First-principles data

[GGA-PBEsol] brunogeierite (GeFe₂O₄), -3% biaxial strain in the (111) plane, other dimensions held: average DOS within approximately ±0.4 eV of the Fermi level = 0.422 states/eV per atom, spin polarization ratio near the Fermi energy = -97.68 %, maximum local spin moment = 3.572 μ_B, E_strained − E_unstrained = 27.13 meV/atom, direction-averaged in-plane stress σ_ip (positive for tension) = -14.54 GPa; vs lab value: GeFe2O4 (Fd-3m): ordered moment 3 μB (for Fe, give or take 0.1, in a non-coplanar order with six propagation vectors, by neutron diffraction, on a single crystal)